Simulation summary

BaBi2Al2O7 [R32]; r²SCAN; electron effective mass: 0.86 electron masses
perfluoronaphthalene (C<sub>10</sub>F<sub>8</sub>), at 1.5 gigapascals; r2SCAN+D3(BJ); volume: 11 Å³ per atom; vs experimental value: C10F8 (P21/c) at ambient pressure: volume = 11.76 Å³/atom (100 K, diffraction)
monoclinic W-Cu compound W<sub>5</sub>Cu [C2/m]; GGA-PBEsol (remark: without LO-TO splitting); highest zone-center phonon: 219 cm⁻¹
trigonal Ta-W-Al compound TaWAl<sub>10</sub> [P312]; PET-OMat-S (machine-learned potential); elastic constant C44: 104.2 GPa; Poisson's ratio (Hill average): 0.183; longitudinal speed of sound in a polycrystal: 6.467 km/s; transverse speed of sound in a polycrystal: 4.027 km/s; elastic Debye temperature: 526.1 K
hexagonal Ti<sub>2</sub>RuC (titanium ruthenium carbide) [P6<sub>3</sub>/mmc]; OFR2; formation energy: -0.7 eV per atom
CaNiO2 [Pmmn], at 2 GPa; CHGNet 0.3.0 (machine-learned potential); volume: 12 Å³ per atom
Pb2CaNSb [P4/mmm]; SCAN; calculated band gap: 0.0 eV
tetragonal Ga<sub>5</sub>As<sub>2</sub>Bi<sub>3</sub> [I-4m2]; PET-MAD-S 1.6 (machine-learned potential); bulk modulus: 50 GPa